DFT results

Within DFT-HSE06, potassium tetratitanate (space group C2/m, no. 12) (at a pressure of 16 GPa) is found to have a calculated band gap of 5.02 eV. Experimentally, K2Ti4O9 (C2/m) at ambient pressure has a band gap of 3.54 eV (optical absorption edge). Ti3Si5Ge (space group C2) was studied in r2SCAN-L, where its N(E) within ~0.2 eV of E_F equals 0.422 states/eV per atom. MnGeO2 (space group Cmc21, no. 36) ((010) biaxial strain, ε = -1%) was studied in rev-vdW-DF2, where its volume per atom equals 13.3 Å³/atom. Within DFT-PBEsol, layered LiCrO2 (space group R-3m) (+1.6% uniaxial strain along [0001]) (remark: not the ground state; without LO-TO splitting) is found to have an ω_max(Γ) of 561 cm^-1. As measured, unstrained LiCrO2 (R-3m) has a highest zone-centre phonon of 589 cm⁻¹ (powder, Raman scattering at ambient conditions). Within SCAN, LaYO3 (space group R-3) (at 6 GPa) is found to have a volume per atom of 15.2 Å³/atom. Within DFT-HSE06, ordered MgTe0.2Se0.8 (space group Immm, no. 71) is found to have a calculated E_g^dir of 1.647 eV and a reciprocal of the direction-averaged inverse hole effective mass of 0.425 m_0. Within DFT-PBEsol, PbMg5Se4Te2 (space group P3m1, no. 156) (remark: doubtful) is found to have a reciprocal of the direction-averaged inverse hole effective mass of 0.520 m_0. Within DFT-r2SCAN, Hf4SiC3 (space group P63/mmc, no. 194) (remark: doubtful) is found to have a N(E) within ~0.4 eV of E_F of 0.189 states/eV per atom.